DFT results

We ran HSE06+D3 on ZrTe₃Cl₆ [#3] and found that its calculated band gap is 2.05 eV.

We ran r²SCAN on Nb2Be2Si [Fdd2] and found that its calculated band gap is 0.00 eV.

When TlReO4 [P21] is calculated with HSE06, the calculated band gap is 4.67 eV.

When CsSb₃Te₂ [#8] is calculated with HSE06, the calculated band gap is 0.75 eV.

When K2Si4O9 [P63/m] is calculated with HSE06, the calculated band gap is 6.64 eV.

When Li2TlO(OH) [Amm2] is calculated with HSE06, the calculated band gap is 1.25 eV.

When lithium niobium oxide (Li₃NbO₄) [#31] is calculated with GW (G₀W₀@r2SCAN), the calculated band gap is 8.22 eV.

When NbHSeS [#186] is calculated with HSE06, the calculated band gap is 2.07 eV.

We ran HSE06 on scheelite CaWO₄ and found that its calculated band gap is 5.71 eV.

We ran r²SCAN on potassium lutetium zinc germanide (K₂Lu₃Zn₆Ge₄) [#156] and found that its calculated band gap is 0.00 eV.

When K₂Li₂GeSe₄ [#21] is calculated with HSE06, the calculated band gap is 2.24 eV.

When mercury molybdenum oxide (Hg₃MoO₆) [#160] is calculated with r2SCAN+D4, the calculated band gap is 0.89 eV.

When potassium copper telluride (KCu₃Te₃) [#223] is calculated with r2SCAN+rVV10, the calculated band gap is 0.00 eV.

When WMoTe3Se [Pm] is calculated with optB86b-vdW, the calculated band gap is 0.66 eV.

When sodium gallium oxide (NaGaO₂) [#33] is calculated with HSE06, the calculated band gap is 4.66 eV.

We ran r²SCAN on lithium strontium antimonide (Li₄SrSb₂) [#166] and found that its calculated band gap is 1.05 eV.

We ran r²SCAN on Li₁₂In₄AsP₇ [#5] and found that its calculated band gap is 1.78 eV.

We ran HSE06 on Sc₂O₂S [#194] and found that its calculated band gap is 3.20 eV.

When K₂SO₄ [#70] is calculated with HSE06, the calculated band gap is 6.81 eV.

When sodium lithium aluminum fluoride (NaLi₂AlF₆) [#148] is calculated with r2SCAN+rVV10, the calculated band gap is 8.69 eV.

When K₂BaSiTe₄ [#121] is calculated with HSE06, the calculated band gap is 1.81 eV.

When CuBeF4 [P21/c] is calculated with HSE06, the calculated band gap is 5.02 eV.

When cerium silicide (CeSi₂) [#141] is calculated with r²SCAN, the calculated band gap is 0.00 eV. In experiments on CeSi2 (I41/amd), the band gap is 0 eV (a metal, no gap).

We ran r²SCAN on WO3 [Fd-3m] and found that its calculated band gap is 3.01 eV. Experimentally, WO3 (P21/c) has a band gap of 2.7 eV.